Formula & Space group & System & Functional & Remark & Result & measured \\
\hline
6H-Ba$_{3}$SrTa$_{2}$O$_{9}$ & - & - & r²SCAN & - & lattice parameter along the a axis 6.084 Å; cell length c 15.46 Å & a = 6.078, c = 15.336 Å (diffraction) \\
orthorhombic ordered In$_{0.5}$Ga$_{0.5}$S$_{0.5}$Se$_{0.5}$ & Pmn2$_{1}$ & - & GGA-PBEsol & - & lattice parameter along the a axis 3.865 Å; b-axis length 4.501 Å; cell length c 10.38 Å; ρ 5.437 g/cm^3; average nearest-neighbor distance 2.455 Å; separation of the closest pair of atoms 2.411 Å & - \\
MgTe & F-43m & Br substituting for Te, 1 in 27 & r²SCAN & - & lattice parameter along the a axis 6.459 Å; average nearest-neighbor distance at the 4-coordinate dopant site 2.864 Å; volumetric strain based on volume per atom -0.324 % & - \\
FeRh4ZnIn2 & P4/mmm & Sn substituting for In (site 1 of 2), 25% Sn & GGA-PBEsol & - & lattice parameter along the a axis 4.367 Å; cell length c 6.158 Å; average nearest-neighbor distance at the 8-coordinate dopant site 2.659 Å; volumetric strain based on volume per atom 0.097 % & - \\
tetragonal Ba$_{2}$CoPtO$_{6}$ & I4/mmm & tungsten-for-platinum substitution, 1 of 4 replaced & GGA-PBEsol & not the ground state & lattice parameter along the a axis 5.635 Å; cell length c 7.969 Å; average nearest-neighbor distance at the 6-coordinate dopant site 1.923 Å; volumetric strain based on volume per atom 0.380 % & - \\
monoclinic Zr$_{3}$Ta$_{4}$C$_{7}$ & C2/m & - & r²SCAN & - & lattice parameter along the a axis 5.585 Å; b-axis length 3.224 Å; cell length c 18.55 Å & - \\
monoclinic Cd$_{2}$OS & Cm & - & HSE & - & lattice parameter along the a axis 12.85 Å; b-axis length 3.880 Å; cell length c 6.634 Å; ρ 5.593 g/cm^3; average nearest-neighbor distance 2.281 Å; conventional-cell β 101.6 ° & - \\
TiTaRuCo & Pmmm & - & r²SCAN & - & lattice parameter along the a axis 3.072 Å; b-axis length 4.353 Å; cell length c 4.377 Å & - \\
trigonal ordered InTe$_{0.375}$Se$_{0.5}$S$_{0.125}$ & P3m1 & bismuth-for-selenium substitution (site 3 of 4), 1 of 12 replaced & r2SCAN+D3(BJ) & - & lattice parameter along the a axis 4.151 Å; cell length c 34.08 Å; average nearest-neighbor distance at the 3-coordinate dopant site 2.841 Å; volumetric strain based on volume per atom 0.730 % & - \\
hexagonal FrLuS$_{2}$ & P6$_{3}$/mmc & - & HSE & - & lattice parameter along the a axis 4.036 Å; cell length c 16.29 Å; ρ 6.680 g/cm^3; average nearest-neighbor distance 2.931 Å; separation of the closest pair of atoms 2.734 Å & - \\
chalcopyrite cadmium germanium phosphide & I$\bar{4}$2d & tin-for-phosphorus substitution, 1 of 16 replaced & r²SCAN & - & lattice parameter along the a axis 5.778 Å; cell length c 11.01 Å; average nearest-neighbor distance at the 4-coordinate dopant site 2.672 Å; volumetric strain based on volume per atom 2.258 % & - \\
CaF2-type platinum dialuminide & - & lithium-for-platinum substitution, 1 of 16 replaced & r²SCAN & - & lattice parameter along the a axis 5.911 Å; average nearest-neighbor distance at the 8-coordinate dopant site 2.627 Å; volumetric strain based on volume per atom 0.332 % & - \\